Calculated properties

DFT (LDA) gives neutral interstitial Te in Cd$_5$SeTe$_4$ (Cm) (30-atom cell) a calculated max. energy gap near E$_F$ of 0.482 eV and a calculated highest occupied to lowest unoccupied eigenvalue gap of 0.482 eV. When undoped Cd5SeTe4 (alloy, F-43m) is measured, the band gap is 1.43 eV (photoluminescence). DFT (PBEsol) predicts that a Se atom occupying a P lattice site (next to 1 Al and 3 Ga) in Ga$_2$AlP$_3$ (Cm) (1 in 15) has a calculated max. energy gap near E$_F$ of 1.529 eV and a calculated highest occupied to lowest unoccupied eigenvalue gap of 0.000 eV.